| Compound | Symmetry | Case | Method | Remark | Result | experimental value |
|---|---|---|---|---|---|---|
| Mg2Zn2CdO5 | Cm | - | DFT-PBEsol | - | electron band mass 0.21 m0 | - |
| LaFeAl4Ge2 | R-3m | - | HSE12 | - | electronic density of states near the Fermi level (within about 0.2 eV) 0.244 states/eV per atom | - |
| TlSnBr3 | R-3 | - | HSE06+BSE | - | n(589 nm) with excitonic effects 2.678 | - |
| Mg3NbN3 | Cmcm | - | PET-OMat-S (machine-learned potential) | - | K_0 105 GPa | - |
| Nb6MoW3 | Amm2 | - | SG4 | - | average volume per atom 16.7 Å3/atom | - |
| Sr6N2BiSb | Fm-3m | - | PET-OMAD-S (machine-learned potential) | - | K_0 51 GPa | - |
| Sr4Te3S | Pm-3m | - | vdW-DF3-opt1 | - | longitudinal acoustic velocity (polycrystalline average) 3.954 km s⁻¹; shear sound speed (polycrystalline) 2.310 km s⁻¹; θ_D from elastic constants 235.9 K | - |
| MoGeSi | P4/mmm | - | DFT-PBEsol | - | electronic density of states near the Fermi level (within about 0.2 eV) 0.147 states/eV per atom; VRH shear modulus G 166.3 GPa; Young's modulus (Voigt–Reuss–Hill average) 390.3 GPa; elastic constant C11 374.5 GPa; elastic constant C12 116.8 GPa; elastic constant C13 93.66 GPa | - |
| CsInS2 | C2/c | - | PET-MAD-S 1.6 (machine-learned potential) | - | enthalpy of formation -1.17 eV per atom | - |
| CaRhSiN | P4/nmm | - | DFT-PBEsol | - | lowest zone-centre optic mode frequency (negative when imaginary) 104.2 cm^-1; phonon-limited basal-plane resistivity at 300 K 30.91 uOhm cm; phonon-limited resistivity along the c axis at 300 K 182.3 uOhm cm; electron-phonon mass enhancement parameter λ 0.249; electron MFP at 300 K 14.29 nm | - |
| HfTa2TiN2 | Pm | - | SevenNet-l3i5 (machine-learned potential) | without LO-TO splitting | maximum zone-center phonon frequency (no LO-TO splitting) 521 cm^-1 | - |
| Zn2Ga2O5 | R3m | - | r2SCAN+D4 | without LO-TO splitting | maximum zone-center phonon frequency (no LO-TO splitting) 694 cm^-1 | - |
| Pb5SSe3Te | I4mm | under uniaxial strain of -2.25% in the [001] direction, other dimensions fixed | WC | - | energy difference ΔE with respect to the unstrained lattice 6.503 meV atom⁻¹; axial stress under uniaxial loading (tensile positive) -3.387 GPa | - |
| CoSi | C2/m | - | SCAN | - | electronic density of states near the Fermi level (within about 0.2 eV) 0.702 states/eV per atom; mean Fermi speed 3.747 10⁵ m/s | - |
| Si5C3 | I-42m | under uniaxial strain of +3% in the [001] direction, other dimensions fixed | DFT (LDA) | - | calculated E_g (direct) 0.360 eV | - |
| CdZn2STe2 | I-4m2 | [001] axis strained uniaxially by -3% | MACE-MPA-0 (machine-learned potential) | - | energy difference ΔE with respect to the unstrained lattice 2.383 meV atom⁻¹; axial stress under uniaxial loading (tensile positive) -0.839 GPa | - |
| LiAgSO4 | I-4 | - | DFT-r2SCAN | - | enthalpy of formation -1.50 eV per atom | - |
| Sr2Mg2Ag4Al3In | Cm | - | DFT-HSE06 | - | average volume per atom 23.4 Å3/atom | - |
| Ta4Nb3 | P6/mmm | -1.2% isotropic strain within the (0001) plane | DFT-PBEsol | without LO-TO splitting | maximum zone-center phonon frequency (no LO-TO splitting) 340 cm^-1 | - |
| Heusler ScCu2In | Fm-3m | +2% biaxial strain in the (001) plane | HSE12s | - | lowest zone-centre optic mode frequency (negative when imaginary) 112.6 cm^-1 | - |
| SnSi4Ge2C | Pm | +1% isotropic strain within the (001) plane | DFT-HSE06 | without LO-TO splitting | maximum zone-center phonon frequency (no LO-TO splitting) 756 cm^-1 | - |
| La2CoRh2Ni | C2/m | [010] axis strained uniaxially by +1.6% | DFT-r2SCAN | - | average volume per atom 17.4 Å3/atom | - |
| TeO3 | R-3c | - | DFT-HSE06 | - | average volume per atom 11.5 Å3/atom | volume = 11.27 Å³/atom (diffraction) |
| YSc2AlN4 | Cmmm | (010) plane strained biaxially by +3.6%, remaining dimensions unchanged | DFT-r2SCAN | - | average nearest-neighbor distance 2.237 Å; shortest Sc–X distance (X in the first shell) 2.272 Å; distance from Sc to its farthest first-shell neighbor 2.330 Å | - |
| CsInCl2 | C2/c | - | DFT (LDA) | - | calculated band gap 2.02 eV | - |
| CdPb2S3 | Immm | with the lattice vectors of MgPb2S3 | MACE-MPA-0 (machine-learned potential) | without LO-TO splitting | maximum zone-center phonon frequency (no LO-TO splitting) 223 cm^-1 | - |
| CaNiAgSi2 | I-4m2 | - | DFT-r2SCAN | - | enthalpy of formation -0.37 eV per atom | - |
| Y3Ag2Al | P4/mmm | - | SevenNet-0 (machine-learned potential) | - | average volume per atom 24.2 Å3/atom | - |
| SrHg2 | Cmmm | - | PET-OMAD-S (machine-learned potential) | doubtful: the cell's symmetry or starting geometry may have kept it from a lower structure | average volume per atom 27.3 Å3/atom | SrHg2 (P6/mmm): volume = 27.13 Å³/atom (diffraction) |
| B2 PdAl | Pm-3m | - | DFT-HSE06 | - | electronic density of states near the Fermi level (within about 0.4 eV) 0.252 states/eV per atom | - |
| ZnInGaSe3Te | P1 | - | DD-RSH-CAM | - | calculated band gap 2.21 eV | - |
| Mn2FeAl | P4/mmm | - | DFT-PBEsol | - | a 3.884 Å; c-axis lattice parameter 3.063 Å; density 6.923 g/cc; average nearest-neighbor distance 2.473 Å; average distance d_avg from Al to the 12 nearest atoms 2.564 Å | - |